We ran r2SCAN on the (100) surface of Sc5Co (space group C2/m) (5.1 Å film) and found that its average nearest-neighbor distance ⟨dNN⟩ is 2.766 Å, its height difference between the highest and lowest nuclei in the film is 2.937 Å and its shortest interatomic distance is 2.682 Å.
When a nanosheet of monoclinic Hf1 S8 Zr3 (space group P2/m) (2 ML) is calculated with r2SCAN+D3(BJ), the directionally averaged hole effective mass (harmonic mean) is 0.284 m₀.
We ran PET-OMat-S (machine-learned potential) on tetragonal Al1 Fe4 Hf5 (space group P4/mmm) and found that its G_VRH is 57.86 GPa, its Hill Young's modulus EH is 152.9 GPa, its c11 is 239.9 GPa, its c12 is 78.39 GPa, its c13 is 118.1 GPa and its c33 is 178.8 GPa.
We ran LDA+U on triclinic As2 Cl1 Cu2 F9 (space group P1) (middle pair) (remark: not the ground state; doubtful: it includes the strain energy of another functional's geometry) and found that its pair interaction energy (negative = attractive) is -0.275 eV.
When neutral Cu on the Co site in cubic Co4 Cu1 Ta1 (space group F-43m) (vs. pure elements, 24 atoms/cell) is calculated with optB86b-vdW (remark: doubtful: it includes the strain energy of another functional's geometry), the energy of formation is 0.35 eV.
When neutral interstitial Cr in orthorhombic Al1 Cr1 Se3 (space group Cmc2_1) (supercell of 30 atoms) is calculated with HISS (remark: doubtful), the calculated max. energy gap near EF is 0.610 eV.
We ran r2SCAN on Cu2CdSnTe4 (space group I-42m) and found that its unit-cell parameter a is 6.255 Å and its c-axis lattice parameter is 12.37 Å. Measurements on Cu2CdSnTe4 (I-42m) find a = 6.2 Å.
When the trigonal K1 Rh1 Se2 (10-10) surface (space group P-3m1) (thickness t = 6.6 Å) is calculated with PBEsol, the calculated lowest direct band-gap energy E_dir is 0.212 eV.
When rhombohedral Bi1 Ca2 Pd3 (space group R-3m) is calculated with r2SCAN+SOC, the density of electronic states g(E) within roughly 0.4 eV on either side of the Fermi level is 0.439 states/eV per atom.
We ran r2SCAN on the monoclinic HgC4N2H4Br2 (100) surface (space group C2/m) (thickness t = 6.0 Å) and found that its height difference between the highest and lowest nuclei in the film is 4.110 Å and its shortest interatomic distance is 1.084 Å.
When orthorhombic Cu1 Sn2 (space group Pnma) is calculated with HSE06, the density of electronic states g(E) within roughly 0.4 eV on either side of the Fermi level is 0.340 states/eV per atom.
We ran r2SCAN on tetragonal Cu1 Hf1 Sc1 (space group P4/nmm) and found that its formation energy from the elements is -0.13 eV/atom.